Simulation summary

MACE-MPA-0 (machine-learned potential) gives rhombohedral Al2MgNbO6 in R32 a volume of 9.6 Å³ per atom. PET-OMat-S (machine-learned potential) predicts that hexagonal GaN2Sc in P-6m2 has a volume of 12.6 Å³ per atom. DFT-PBE gives Ba4As2O in I4/mmm (on the lattice of Sr4As2O) a computed smallest direct gap of 0.222 eV. vdW-DF-cx predicts that a 2D slab of Bi2GeTe4 (+2% biaxial strain in its plane) (remark: doubtful) has an electron affinity of 5.23 eV. DFT-PBEsol gives rhombohedral Al2PSb in R3m a computed band gap of 0.41 eV. SevenNet-0 (machine-learned potential) gives fluorite-type AuGa2 a lowest optical phonon at the zone centre (negative if imaginary) of 111.9 cm⁻¹. DFT-PBEsol predicts that orthorhombic O6Pb2TiZr in Pmm2 has a lowest optical phonon at the zone centre (negative if imaginary) of 16.12 cm⁻¹. DFT-PBEsol gives trigonal Ga2InLuO6 in P-3m1 a bulk modulus of 185 GPa. PET-OMat-S (machine-learned potential) gives NaCuClI in R3m (at 2 GPa) a volume of 25.2 Å³ per atom. Experimentally, C (diamond, Fd-3m) has a shear modulus of 540 GPa, a Young's modulus of 1000 GPa (type IIa), a Poisson's ratio of 0.07 (CVD), a Vickers hardness of 10000 kgf/mm² and a longitudinal speed of sound of 18.5 km/s (natural diamond). Tersoff (force field) predicts that C in Ia-3 has a shear modulus (Hill average) of 356.0 GPa, a Young's modulus (Hill average) of 816.7 GPa, an energy relative to the P63/mmc structure of 772.0 meV/atom, a Poisson's ratio (Hill average) of 0.147, a Vickers hardness (empirical estimate) of 53.76 GPa and a longitudinal speed of sound in a polycrystal of 15.35 km/s. DFT-PBE gives tetragonal Ge2WZr in P4/mmm (at 5 GPa) a volume of 16.6 Å³ per atom. Measurements on NiZr2 (I4/mcm) at ambient pressure find a volume of 18.32 Å³/atom (diffraction). PET-MAD-S 1.6 (machine-learned potential) gives tetragonal NiZr2 in I4/mcm (at 4.5 GPa) a volume of 17.8 Å³ per atom. PET-OMat-S (machine-learned potential) predicts that rhombohedral Bi2FeO6Ru in R3 has an elastic constant C44 of 36.44 GPa. DFT-PBE predicts that cubic Cl3CsCu in Pm-3m has a formation energy of -1.13 eV per atom. DFT-PBE predicts that CoCu in Cmmm (remark: doubtful: the run may have ended in a false, metastable or unconverged electronic or spin state) has a magnetic moment of 0.00 μB per atom. In experiments on Cu3PS4 (Pmn21), the volume is 17.52 Å³/atom (diffraction). DFT-PBEsol predicts that monoclinic Cu3PS4 in P21 has a volume of 17.3 Å³ per atom. MACE-MPA-0 (machine-learned potential) predicts that orthorhombic GeO4Ti in Cmmm has a lowest optical phonon at the zone centre (negative if imaginary) of 107.6 cm⁻¹. DFT-PBEsol gives orthorhombic GeO4Sn in Pnc2 (+3% biaxial strain in the (001) plane, other dimensions held) an energy relative to the unstrained cell of 26.74 meV/atom and a mean in-plane stress, positive in tension of 13.00 GPa. MACE-MPA-0+D3(BJ) (machine-learned potential) predicts that trigonal BeHg2MgS4 in P3m1 (remark: without LO-TO splitting) has a highest zone-center phonon of 580 cm⁻¹. PET-OMat-S (machine-learned potential) gives rhombohedral C2SiTi in R3m a bulk modulus of 172 GPa. DFT (r2SCAN) predicts that orthorhombic CaO5Sn2 in Cmcm has a density of 5.172 g/cm³, a mean distance to the nearest neighbour of 2.061 Å, a lattice constant a of 3.950 Å, a lattice constant b of 10.81 Å, a lattice constant c of 10.75 Å and a mean distance from the Sn site to its first shell of neighbours of 2.000 Å. DFT-PBE gives tetragonal KO4Tc in I41/a (at 3 GPa) (remark: doubtful) a hole mass (harmonic mean over directions) of 4.682 m_e. MACE-MPA-0 (machine-learned potential) predicts that rhombohedral Co4GeSi3 in R3 (+2% uniaxial strain along [1-100]) has a volume of 11.2 Å³ per atom. DFT-PBE predicts that tetragonal N4Nb2TaZr in P4/mmm (remark: doubtful: it includes the strain energy of another functional's geometry) has a formation energy of -1.33 eV per atom.